Computed values

## Sn2SiGeSe6 [P21, #4]
rVV10 results
formation energy: -0.36 eV/atom

## CuYSrS3 [Cmcm, #63]
DFT-PBEsol results
remark: without LO-TO splitting
highest zone-center phonon: 304 cm-1

## TiNa2Rb2Te4 [C222, #21]
DFT-r2SCAN results
remark: doubtful
electron effective mass: 3.93 m_e

## orthorhombic OsB2, under biaxial strain of -1% in the (001) plane
AM05 results
volume: 8.9 Å³/atom
observed: unstrained OsB2 (Pmmn): volume 9.18 Å³/atom (diffraction)

## Ca4TeSI2 [P2/m, #10]
PET-OMat-S (machine-learned potential) results
formation energy: -1.49 eV/atom

## BeZn4SeTe4 [Imm2]
MACE-MPA-0 (machine-learned potential) results
shear modulus (Hill average): 22.58 GPa
Young's modulus (Hill average): 58.69 GPa
Poisson's ratio (Hill average): 0.300
longitudinal speed of sound in a polycrystal: 3.867 km/s
transverse speed of sound in a polycrystal: 2.068 km/s
elastic Debye temperature: 229.1 K

## Li2KF3 [Immm, #71]
SevenNet-l3i5 (machine-learned potential) results
formation energy: -2.90 eV/atom

## GaIn3TeSe2S [Pm, #6]
DFT-PBEsol results
remark: doubtful: it relaxed to a cell whose proportions differ from the given one's by over 8%
longitudinal speed of sound in a polycrystal: 3.218 km/s
transverse speed of sound in a polycrystal: 1.865 km/s
elastic Debye temperature: 209.7 K

## SnGaPt10 [P-1, #2]
DFT-HSE06 results
theoretical band gap: 0.00 eV

## LiCs2Sb [F-43m, #216]
DD-RSH-CAM results
theoretical smallest direct gap: 1.856 eV

## β-PbO2, under biaxial strain of +1.5% in the (110) plane
DFT-PBEsol results
volume: 14.5 Å³/atom
observed: unstrained PbO2 (P42/mnm): volume 13.87 Å³/atom (diffraction)

## Hg4ZnSSe4 [Imm2, #44]
PET-MAD-S 1.6 (machine-learned potential) results
shear modulus (Hill average): 16.61 GPa
Young's modulus (Hill average): 44.93 GPa
Poisson's ratio (Hill average): 0.353
longitudinal speed of sound in a polycrystal: 3.152 km/s
transverse speed of sound in a polycrystal: 1.503 km/s
elastic Debye temperature: 166.8 K

## PtHfS3Se [Cm, #8]
r2SCAN+D3(BJ) results
theoretical band gap: 0.76 eV

## Mg3Pt3Ge [R-3m]
mBEEF results
density of states within about 0.2 eV of the Fermi level: 0.388 states/eV per atom

## Al2Ti3 [R-3m, #166]
SCAN+rVV10 results
density of states within about 0.2 eV of the Fermi level: 0.535 states/eV per atom
spin polarisation near the Fermi level: -22.24 %
largest spin moment on one atom: 0.810 μB

## B3P2Sb [P-4m2, #115]
r2SCANh results
theoretical smallest direct gap: 0.854 eV

## GaV2C [R-3m, #166]
DFT-r2SCAN results
resistivity times mean free path, ρλ (in the basal plane): 12.09 10⁻¹⁶ Ω m²
resistivity times mean free path, ρλ (along c): 11.82 10⁻¹⁶ Ω m²

## HfSiO4 [P-421m]
PET-MAD-S 1.6 (machine-learned potential) results
mean lattice thermal conductivity at 300 K: 6.999 W/(m K)
lattice thermal conductivity across the c axis at 300 K: 6.740 W/(m K)
lattice thermal conductivity along the c axis at 300 K: 7.516 W/(m K)
mean lattice thermal conductivity at 300 K with a single isotope of each element: 7.026 W/(m K)
observed: HfSiO4 (I41/amd): thermal conductivity 13.3 W/(m K) (polycrystal, 97.6% dense, 303 K, laser flash and hot disk), thermal conductivity 11 W/(m K) (polycrystal, 295 K)

## GaAgFr2F6 [Fm-3m, #225]
r2SCAN+D3(BJ)-ATM results
mean electronic relative permittivity: 2.656
long-wavelength refractive index (mean over directions): 1.630
birefringence (extraordinary less ordinary index): 0.000

## Bi3InSb4O12 [P1, #1]
DFT-PBEsol results
remark: doubtful
hole mass (harmonic mean over directions): 1.780 m_e

## Mg4KP3 [P4/mmm, #123]
PET-MAD-S 1.6+D3(BJ) (machine-learned potential) results
formation energy: -0.80 eV/atom

## AuSr2 [Pnnm, #58], under biaxial strain of +1.2% in the (010) plane
DFT-r2SCAN results
longest distance from Sr to its first shell of neighbours: 3.141 Å
strain normal to the (010) plane: -1.190 %

## Al3Ga2N5 [I4/mmm, #139]
rMGGAC results
theoretical smallest direct gap: 4.515 eV
observed: Al0.6Ga0.4N (alloy, wurtzite, P63mc): band gap 4.72 eV (film, 295 K, optical transmission)

## Ni3SbSn2 [P6/mmm, #191]
DFT-r2SCAN results
volume: 17.1 Å³/atom